| Compound | Symmetry | Case | Functional | Remark | Result | lab value |
|---|---|---|---|---|---|---|
| ordered In0.5Al0.5N | R-3m | external pressure of 2.5 GPa | SCAN | - | computed smallest valence-to-conduction band gap at the same k-point 2.977 eV | In0.5Al0.5N (alloy, wurtzite, P63mc): optical gap = 2.56 eV (film, sputtered on sapphire, degenerate n-type 10^20-10^21 cm-3, Burstein-Moss shifted) |
| AlSc2Y2N5 | Immm | - | DFT-PBEsol | - | computed smallest valence-to-conduction band gap at the same k-point 0.588 eV | - |
| ordered Ga0.25Al0.75N | C2/m | external pressure of 12 GPa | GLLB-SC | - | computed smallest valence-to-conduction band gap at the same k-point 6.164 eV | Ga0.25Al0.75N (alloy, wurtzite, P63mc): band gap = 5.25 eV (film, 300 K, deep-UV photoluminescence) |
| BaCsBr3 | I4/mcm | - | HISS | - | computed smallest valence-to-conduction band gap at the same k-point 5.889 eV | - |
| ordered Ge0.75Si0.25 | P3m1 | - | SCAN | - | computed smallest valence-to-conduction band gap at the same k-point 0.234 eV | - |
| TlIrZrMg | F-43m | - | DFT-HSE06 | - | computed smallest valence-to-conduction band gap at the same k-point 1.618 eV | - |
| SrSiN2 | I-42d | lattice fixed to that of SrGeN2 | DD-PBE0 | - | computed smallest valence-to-conduction band gap at the same k-point 4.704 eV | unstrained SrSiN2 (P21/c): optical gap = 4.2 eV (roughly, at an unstated temperature) |
| ordered Cs0.5Rb0.5BrF | I4mm | - | optPBE-vdW | - | computed smallest valence-to-conduction band gap at the same k-point 2.275 eV | - |
| AgYSrS3 | Cmcm | - | DFT-r2SCAN | - | computed smallest valence-to-conduction band gap at the same k-point 2.326 eV | - |
| CuAuBr6 | R-3 | - | HISS | - | computed smallest valence-to-conduction band gap at the same k-point 0.994 eV; hole effective mass mh* harmonically averaged over directions 0.809 m0 | - |
| AlGa2PSb2 | P3m1 | (10-10) plane strained biaxially by -2% | HISS | doubtful | computed smallest valence-to-conduction band gap at the same k-point 0.335 eV | - |
| rock-salt magnesium telluride | - | +1.5% (001) biaxial strain, out-of-plane dimension fixed | GLLB-SC | - | computed smallest valence-to-conduction band gap at the same k-point 3.350 eV | unstrained MgTe (F-43m): band gap = 3.5 eV (quoted in the Experimental column of Table 1) |
| Al3P2Sb | I-4m2 | - | DFT-PBEsol | - | computed smallest valence-to-conduction band gap at the same k-point 1.110 eV | - |
| ordered ZnS0.25Se0.75 | P-4m2 | - | DFT-HSE06 | - | computed smallest valence-to-conduction band gap at the same k-point 2.326 eV | - |
| Al4BP5 | R3m | - | DFT-r2SCAN | - | computed smallest valence-to-conduction band gap at the same k-point 1.375 eV | - |
| MgO | Fm-3m | +3.6% biaxial strain in the (110) plane | DD-r2SCANH | - | computed smallest valence-to-conduction band gap at the same k-point 7.599 eV | unstrained MgO (rock-salt, Fm-3m): band gap = 7.8 eV (approximate) |
| Pb3CdSe3Te | R3m | - | DFT (LDA) | - | computed smallest valence-to-conduction band gap at the same k-point 1.242 eV | - |
| SrNbNO2 | I4cm | - | DFT-PBEsol | - | computed smallest valence-to-conduction band gap at the same k-point 1.226 eV | SrNbNO2 (perovskite, I4/mcm): band gap = 1.8 eV (powder, UV-vis diffuse reflectance spectroscopy) |
| wurtzite MgSe | P63mc | -1.2% biaxial strain in the (10-10) plane | evGW0@PBEsol | - | computed smallest valence-to-conduction band gap at the same k-point 4.277 eV | unstrained MgSe (zinc blende, F-43m): band gap = 4.05 eV (300 K) |
| zinc aluminum selenide | I-42m | - | DFT-HSE06 | - | computed smallest valence-to-conduction band gap at the same k-point 3.094 eV | ZnAl2Se4 (I-4): band gap = 3.5 eV (single crystal, 298 K) |
| Al3In3Sb2As4 | P3m1 | - | DFT-HSE06 | - | computed smallest valence-to-conduction band gap at the same k-point 0.860 eV | - |
| Sn3TiS3Se5 | P3m1 | - | rev-vdW-DF2 | - | computed smallest valence-to-conduction band gap at the same k-point 0.372 eV | - |
| K2NiF4-type dicalcium silicate | I4/mmm | under +4.5% shear between [001] and [100] | B3PW91 | - | computed smallest valence-to-conduction band gap at the same k-point 7.232 eV | - |
| arsenopyrite-type iridium pernitride | - | (010) plane strained biaxially by -1.2% | DFT-HSE06 | - | computed smallest valence-to-conduction band gap at the same k-point 1.950 eV; elastic strain energy 8.553 meV atom⁻¹; mean in-plane stress (negative in compression) -12.99 GPa | - |